When the CuPt-ordered GaInSb<sub>2</sub>(11-20) surface (9.1 Å thick film) is calculated with PBE+D3, the electron affinity is 3.96 eV.
We ran WC on the (010) surface of MgCdZn2Te4 in Cm (4.5 Å film) and found that its electron affinity is 3.07 eV.
As measured, SrTe (Fm-3m) has an electron affinity of 2.4 eV (temperature dependence of conductivity and thermionic emission). When the NaCl-type SrTe(110) surface (11.9 Å thick film) is calculated with HSE06+D3(BJ), the electron affinity is 2.38 eV.
When the (11-20) surface of AlCu2InO4 in P-3m1 (7.8 Å film) is calculated with PBE, the electron affinity is 4.25 eV.
We ran PBE on a (110) film of InN (about 11 Å thick, with Ga for the outermost In) and found that its electron affinity is 5.10 eV.
We ran HSE03 on a (100) film of ZrO2 (about 9 Å thick) and found that its electron affinity is 1.80 eV.
When the hexagonal Ge<sub>3</sub>Si(10-10) surface in P6<sub>3</sub>mc (hydrogen-terminated film, 7.0 Å thick) is calculated with PW91, the electron affinity is 3.62 eV.
We ran PBE on the rhombohedral BeGePAs(11-20) surface in R3m (9.5 Å thick film) and found that its electron affinity is 4.93 eV.
When a sheet of SnGe3Se4 in P21/m (1 layer) is calculated with HSE06 (remark: doubtful), the electron affinity is 3.12 eV.
When the rhombohedral In<sub>2</sub>PAs(11-20) surface in R3m (4.3 Å thick film) is calculated with PBE+D3(BJ), the electron affinity is 3.39 eV.
We ran r2SCAN on the tetragonal LaSi<sub>2</sub>TaO<sub>8</sub>(100) surface in I-4m2 (6.9 Å thick film) and found that its electron affinity is 3.87 eV.
When WO3 (P21/c) is measured, the electron affinity is 6.4 eV. We ran PBEsol on the h-WO<sub>3</sub>(11-20) surface in P6/mmm (12.3 Å thick film) and found that its electron affinity is 6.33 eV.
We ran r2SCAN on the orthorhombic SnGeSi(100) surface in Imm2 (hydrogen-terminated film, 6.2 Å thick) and found that its electron affinity is 3.31 eV.
We ran HSE06 on the γ-P<sub>3</sub>N<sub>5</sub>(100) surface (5.2 Å thick film) and found that its electron affinity is 4.47 eV.
When the orthorhombic Ag<sub>2</sub>LiBr<sub>3</sub>(100) surface in Cmmm (8.4 Å thick film) is calculated with HSE06, the electron affinity is 3.51 eV.
Experiment gives AlN (P63mc) an electron affinity of 1.9 eV. We ran PBE+D4 on the cubic AlN(110) surface in Fm-3m (17.2 Å thick film) and found that its electron affinity is 3.27 eV.
We ran optB88-vdW on the orthorhombic GeSi<sub>3</sub>(110) surface in Pmma (hydrogen-terminated film, 6.9 Å thick) and found that its electron affinity is 3.72 eV.
Experimentally, TiO2 (rutile, P42/mnm) has an electron affinity of 4 eV. When the (010) surface of brookite TiO2 in Pbca (9.3 Å film) is calculated with r2SCAN, the electron affinity is 5.20 eV.
When a nanosheet of rhombohedral WSSe in R3m (1 ML) is calculated with LDA (remark: doubtful), the electron affinity is 4.25 eV.
We ran LDA on a nanosheet of GeCr<sub>2</sub>SiSe<sub>6</sub> (remark: doubtful) and found that its electron affinity is 4.93 eV.
When the tetragonal BaClBr(100) surface in P4/nmm (9.9 Å thick film) is calculated with PBE0@PBE, the electron affinity is 1.43 eV.
When the (010) surface of TlAlPAs in Pm (6.2 Å film) is calculated with HSE06+D3(BJ), the electron affinity is 4.33 eV.
We ran HSE06@PBE on a nanosheet of 2H-WTe<sub>2</sub> in P6<sub>3</sub>/mmc (thickness of 4 layers) and found that its electron affinity is 3.46 eV.
We ran HSE06 on the tetragonal LuNaO<sub>2</sub>(001) surface in I4<sub>1</sub>/amd (7.5 Å thick film) and found that its electron affinity is 1.35 eV.
We ran HSE06@PBE on a nanosheet of tetragonal Pb<sub>3</sub>MgO<sub>4</sub> in I4mm (1 ML) (remark: doubtful) and found that its electron affinity is 1.53 eV.
When the monoclinic GaCa<sub>4</sub>LiAs<sub>4</sub>(010) surface in Cm (4.2 Å thick film) is calculated with HSE06@PBE, the electron affinity is 3.20 eV.
We ran r2SCAN+D4 on the zinc-blende BeTe(110) surface (17.8 Å thick film) and found that its electron affinity is 3.44 eV.
We ran LDA on a nanosheet of monoclinic CuTe<sub>2</sub>Cl in P2<sub>1</sub>/c (thickness of 2 layers) and found that its electron affinity is 4.67 eV.
We ran PBEsol on the Ge(111) surface (hydrogen-terminated film, 19.7 Å thick) and found that its electron affinity is 4.07 eV.
We ran LDA on the rhombohedral Na<sub>2</sub>ClBr(11-20) surface in R-3m (8.0 Å thick film) and found that its electron affinity is 2.39 eV.
We ran rev-vdW-DF2 on a sheet of GeBi2Te4 in R-3m (2 layers) and found that its electron affinity is 4.41 eV.
Measurements on HfO2 (phase not stated) find an electron affinity of 2.7 eV. When the (100) surface of rutile HfO2 in P42/mnm (9.7 Å film) is calculated with HSE06@PBE, the electron affinity is 2.91 eV.